Computed values

* Pb4SeTe3 (R-3m), +3% uniaxial strain along [11-20]: GGA-PBE V/N 34.3 Å³/atom
* zinc telluride (ZnTe) (F-43m): CHGNet 0.3.0 (machine-learned potential) V/N 29.7 Å³/atom [experiment: volume 28.22 Å³/atom (diffraction)]